NaCl (sodium chloride), at 8 GPa by GGA-PBEsol -> average volume per atom 18 Å^3/atom; vs experimental value: NaCl (Fm-3m) at ambient pressure: volume = 21.99 Å³/atom (293 K, diffraction)
CaMg₂Sb₂ (P-3m1) by PET-OMAD-S (machine-learned potential) -> C44 28.77 GPa, Poisson's ratio (Voigt–Reuss–Hill average) 0.227, polycrystalline longitudinal elastic wave velocity vl 4.345 km/s, polycrystalline shear wave velocity 2.582 km/s, elastic-constant Debye temperature TD 281.3 K; vs experimental value: longitudinal speed of sound = 4.33 km/s (polycrystal), transverse speed of sound = 2.716 km/s (polycrystal)